{"compound": "full-Heusler CrRu2Al", "space_group": "Fm-3m, no. 225", "method": "SCAN", "remark": "not the ground state", "density of states within about 0.2 eV of the Fermi level [states/eV per atom]": 0.862, "mean Fermi velocity [10⁵ m/s]": 1.897, "spin polarisation near the Fermi level [%]": 84.13, "largest spin moment on one atom [μB]": 1.434}
{"compound": "CaAgAs", "space_group": "P6_3/mmc, no. 194", "system": "constrained to the SrAgAs lattice", "method": "MACE-MPA-0 (machine-learned potential)", "shear modulus (Hill average) [GPa]": 16.21, "Young's modulus (Hill average) [GPa]": 41.46, "elastic constant C11 [GPa]": 76.28, "elastic constant C12 [GPa]": 42.06, "elastic constant C13 [GPa]": 11.66, "elastic constant C33 [GPa]": 34.68}
{"compound": "Na2MnN2", "space_group": "P-3m1, no. 164", "method": "DFT-r2SCAN", "net magnetic moment [μB per atom]": 0.49}
{"compound": "tungsten trisulfide", "space_group": "P4/ncc, no. 130", "method": "DFT-HSE06", "computed band gap [eV]": 1.50}
{"compound": "Li4TaCo3O8", "space_group": "R-3m", "method": "r²SCAN+rVV10", "net magnetic moment [μB per atom]": 0.62}
{"compound": "zinc blende SnGe", "method": "DFT-PBE", "volume [Å³ per atom]": 30.5}
{"compound": "ScFeCl6", "system": "isolated sheet, both in-plane lattice constants changed by -1%", "method": "DFT-PBE", "electron affinity [eV]": 6.49}
{"compound": "Ca2Mg4AsBi3", "space_group": "Cm, no. 8", "system": "under uniaxial strain of -1.2% in the [001] direction", "method": "HSE06@PBE", "computed band gap [eV]": 1.04}
{"compound": "Hf4TiC5", "space_group": "Immm", "method": "DFT-PBEsol", "formation energy [eV per atom]": -0.97}
{"compound": "MgHgCl4", "system": "isolated sheet", "method": "PW91", "electron affinity [eV]": 5.04}
{"compound": "lithium tungstate", "space_group": "Fd-3m, no. 227", "system": "(001)-plane biaxial strain: -2.4%", "method": "SevenNet-l3i5 (machine-learned potential)", "volume [Å³ per atom]": 11.2, "expt.": "unstrained Li2WO4 (C2/c): volume = 10.36 Å³/atom (diffraction)"}
{"compound": "MgLa2TiO6", "space_group": "P2_1/c, no. 14", "system": "at 9 GPa", "method": "DFT-PBE", "volume [Å³ per atom]": 11.8, "expt.": "MgLa2TiO6 (P21/c) at ambient pressure: volume = 12.10 Å³/atom (diffraction)"}
{"compound": "SrPbZrTiO6", "space_group": "F-43m, no. 216", "system": "(001)-plane biaxial strain: +2.4%", "method": "DFT-PBE", "computed smallest direct gap [eV]": 2.338}
{"compound": "Pt2Ni2GeSi3", "space_group": "Pm, no. 6", "system": "(010)-plane biaxial strain: -0.8%", "method": "PET-OMat-S (machine-learned potential)", "energy relative to the unstrained cell [meV/atom]": 0.736, "mean in-plane stress, positive in tension [GPa]": -1.064}
{"compound": "Ni4Zn", "space_group": "R-3m, no. 166", "system": "under uniaxial strain of -0.8% in the [0001] direction", "method": "MACE-MPA-0 (machine-learned potential)", "energy relative to the unstrained cell [meV/atom]": 0.653, "uniaxial stress, positive in tension [GPa]": -2.296}
{"compound": "TiWO4", "space_group": "Cmmm, no. 65", "method": "DFT-r2SCAN", "remark": "doubtful: the average over energy may be far from the value at the Fermi level itself, and can even change the other way", "density of states within about 0.2 eV of the Fermi level [states/eV per atom]": 0.609}
{"compound": "molybdenum disulphide", "system": "isolated sheet", "method": "HSE06@PBE", "computed smallest direct gap [eV]": 2.179}
{"compound": "Ti2SiGe", "space_group": "C2/m, no. 12", "system": "(001)-plane biaxial strain: -1%", "method": "DFT-PBE", "remark": "without LO-TO splitting", "highest zone-center phonon frequency [cm⁻¹]": 344}
{"compound": "CdZnSSe", "space_group": "P3m1, no. 156", "system": "at 4 GPa", "method": "DFT-PBEsol", "volume [Å³ per atom]": 22.0}
{"compound": "Ba2ZrPbO6", "space_group": "P4/mmm, no. 123", "system": "(110)-plane biaxial strain: +0.5%", "method": "DFT-PBE", "energy relative to the unstrained cell [meV/atom]": 0.568, "mean in-plane stress, positive in tension [GPa]": 1.302}
{"compound": "Nb2Si3C3Sn2", "space_group": "P3m1, no. 156", "method": "rVV10", "density of states within about 0.2 eV of the Fermi level [states/eV per atom]": 0.674}
{"compound": "iron thiogallate", "system": "isolated sheet, both in-plane lattice constants changed by +2.25%", "method": "DFT-PBE", "density of states within about 0.2 eV of the Fermi level [states/eV per atom]": 0.469, "spin polarisation near the Fermi level [%]": -83.49, "largest spin moment on one atom [μB]": 3.424}
{"compound": "Sn2PtS4Se2", "system": "isolated sheet, both in-plane lattice constants changed by +0.8%", "method": "DFT-PBE", "mean distance to the nearest neighbour [Å]": 2.508, "height between the outermost atoms [Å]": 2.992, "shortest distance from Se to its first shell of neighbours [Å]": 2.536, "longest distance from Se to its first shell of neighbours [Å]": 2.727}
{"compound": "MoSSe", "system": "sheet", "method": "PW91", "remark": "doubtful", "electron affinity [eV]": 4.53}
{"compound": "Al6PAs3Sb2", "space_group": "Cm", "system": "at 4 GPa", "method": "DFT-PBE", "mean electron effective mass [electron masses]": 0.34}
{"compound": "zinc blende hafnium carbide", "method": "DFT-PBEsol", "computed smallest direct gap [eV]": 0.186}
{"compound": "Ruddlesden-Popper Sr3Mo2O7", "space_group": "I4/mmm", "system": "+2% biaxial strain in the (001) plane", "method": "DFT-PBE", "density of states within about 0.4 eV of the Fermi level [states/eV per atom]": 0.363, "mean in-plane stress, positive in tension [GPa]": 5.246}
{"compound": "Ta2NbN3", "space_group": "Imm2, no. 44", "system": "Imm2-ordered, unlike-pair fraction 42%", "method": "DFT-PBE", "volume [Å³ per atom]": 10.9}
{"compound": "Sc3In2N5", "space_group": "I4/mmm, no. 139", "method": "vdW-DF2", "computed smallest direct gap [eV]": 0.534}
{"compound": "Ba4GaTaO8", "space_group": "C2/m, no. 12", "method": "RPBE", "computed band gap [eV]": 3.22}
{"compound": "Ag3Cu3SnBi", "space_group": "Pmm2, no. 25", "method": "PET-OMat-S (machine-learned potential)", "formation energy [eV per atom]": 0.11}
{"compound": "delta1-molybdenum mononitride", "system": "(0001)-plane biaxial strain: -3%", "method": "DFT-r2SCAN", "density of states within about 0.2 eV of the Fermi level [states/eV per atom]": 0.497, "mean Fermi velocity [10⁵ m/s]": 6.989}